## trigonal ZrWGeS₆ (space group P3m1)
TPSS results
density of states within about 0.2 eV of the Fermi level: 0.219 states/eV per atom

## trigonal Ta₂Nb₂CN (space group P3m1)
PBEsol+DMFT results
largest lasting moment of a d shell in the paramagnet: 0.087 μB
largest instantaneous moment of a d shell: 1.690 μB
mass enhancement of the quasiparticles: 1.052

## rhombohedral LaLiSTe (space group R3̄m)
DFT (r2SCAN) results
hole mass (harmonic mean over directions): 0.812 m_e

## TiNi2Sn (space group Fm-3m)
rMS-RPBEl results
energy of formation: -0.50 eV per atom
expt.: formation enthalpy -187 kJ/mol (298 K, direct reaction calorimetry)

## orthorhombic TaZrV₂N₄ (space group Pmm2)
MACE-MPA-0 (machine-learned potential) results
remark: without LO-TO splitting
top optical phonon: 619 cm⁻¹

## trigonal ordered ZrSSe₀.₅Te₀.₅ (space group P3m1), fixed Pt₂S₂SeTe cell
HISS+SOC results
calculated band gap: 0.00 eV

## orthorhombic LaRh₂Pt₃ (space group Cmmm)
DFT (LDA) results
density of states within about 0.2 eV of the Fermi level: 0.696 states/eV per atom

## monoclinic Ta₂Ti₂CN₃ (space group Pm)
hybrid DFT (HSE06) results
net moment: 0.31 μB per atom

## hexagonal Sn₂PbSi (space group P6̄m2), [0001] axis strained uniaxially by -1%
hybrid DFT (HSE06) results
density of states within about 0.2 eV of the Fermi level: 0.132 states/eV per atom
energy relative to the unstrained cell: 0.941 meV/atom
uniaxial stress, positive in tension: -0.952 GPa

## monoclinic ordered Ga₀.₂₅Al₀.₇₅As (space group Cm)
DFT (PBEsol) results
shear modulus (Hill average): 38.93 GPa
Young's modulus (Hill average): 98.83 GPa
Poisson's ratio (Hill average): 0.269
Vickers hardness (empirical estimate): 5.878 GPa
longitudinal speed of sound in a polycrystal: 5.494 km/s

## Mg2Cu3Sb (space group P-3m1)
optPBE-vdW results
energy of formation: -0.03 eV per atom

## orthorhombic In₂AlSb₃ (space group Imm2)
DFT (r2SCAN) results
lowest optical phonon at the zone centre (negative if imaginary): 44.55 cm⁻¹
mean lattice thermal conductivity at 300 K: 13.63 W/(m K)
mean lattice thermal conductivity at 300 K with a single isotope of each element: 13.72 W/(m K)

## monoclinic Cu₂HgSiSeS₂Te (space group Cm), -1.5% strain along the [100] axis, no transverse cell relaxation
hybrid DFT (HSE06) results
calculated band gap: 1.21 eV

## wolframite InTaO4 (space group P2/c)
DFT (PBEsol) results
remark: without LO-TO splitting
top optical phonon: 802 cm⁻¹
expt.: highest zone-centre phonon 829 cm⁻¹ (powder, Raman scattering)

## Sc2TiN (space group Immm)
PET-OMAD-S (machine-learned potential) results
bulk modulus: 89 GPa

## tetragonal LiGaSe₂ (space group I4̄2d)
PET-MAD-S 1.6 (machine-learned potential) results
lowest optical phonon at the zone centre (negative if imaginary): 73.15 cm⁻¹
mean lattice thermal conductivity at 300 K: 9.449 W/(m K)
lattice thermal conductivity across the c axis at 300 K: 8.330 W/(m K)
lattice thermal conductivity along the c axis at 300 K: 11.69 W/(m K)
mean lattice thermal conductivity at 300 K with a single isotope of each element: 9.793 W/(m K)

## KHBr2 (space group I4/mcm)
DFT (LDA) results
calculated band gap: 4.42 eV

## tetragonal Cd₂GeTe₄ (space group I4̄)
HLE17 results
mean electron mass: 0.16 electron masses

## Hf2FeCoAl8 (space group I4/mmm)
MS0 results
net moment: 0.10 μB per atom

## orthorhombic Ba₂GeSe₄ (space group Ama2)
DFT (PBEsol) results
energy of formation: -1.35 eV per atom

## KLiS (space group P-6m2)
DFT (PBEsol) results
calculated smallest direct gap: 2.646 eV

## orthorhombic InAl₂As₃ (space group Imm2)
PET-OMAD-S (machine-learned potential) results
elastic Debye temperature: 300.5 K

## trigonal CaAl₂C₂ (space group P3̄m1), under biaxial strain of -3.6% in the (0001) plane
DFT (r2SCAN) results
energy relative to the unstrained cell: 41.71 meV/atom
mean in-plane stress, positive in tension: -15.23 GPa

## tetragonal LiNbO₃ (space group P4mm)
LAK results
energy of formation: -2.70 eV per atom
expt.: LiNbO3 (hexagonal, R3c): formation enthalpy -1365.2 kJ/mol (298 K)

## tetragonal MgNiP (space group P4/nmm)
PET-OMat-S (machine-learned potential) results
volume: 14.3 Å³ per atom

## hexagonal CaMg₆Y (space group P6̄m2)
DFT (PBEsol) results
remark: without LO-TO splitting
top optical phonon: 243 cm⁻¹

## orthorhombic NiAsS (space group Pmn2₁)
BEEF-vdW results
volume: 16.3 Å³ per atom
expt.: NiAsS (P213): volume 15.34 Å³/atom (diffraction)

## orthorhombic In₃BAl₂Sb₆ (space group Pmm2)
hybrid DFT (HSE06) results
mean electron mass: 0.07 electron masses

## tetragonal LaPd₄In₂ (space group I4/mmm)
DFT (PBEsol) results
lowest optical phonon at the zone centre (negative if imaginary): 68.36 cm⁻¹
resistivity from phonons at 300 K (in the basal plane): 13.97 μΩ cm
resistivity from phonons at 300 K (along c): 16.11 μΩ cm
electron-phonon coupling constant λ: 0.314
electrons' mean free path at 300 K: 9.702 nm

## Ba2AuCu (space group P4/mmm)
DFT (r2SCAN) results
volume: 31.1 Å³ per atom

## orthorhombic ordered In₀.₂Ga₀.₈As (space group Imm2)
HLE16 results
mean electron mass: 0.03 electron masses

## rhombohedral Ba₂BiTaO₆ (space group R3̄), P = 5 GPa
DFT (PBEsol) results
lowest optical phonon at the zone centre (negative if imaginary): 24.40 cm⁻¹
mean electronic relative permittivity: 5.692
long-wavelength refractive index (mean over directions): 2.386
birefringence (extraordinary less ordinary index): -0.031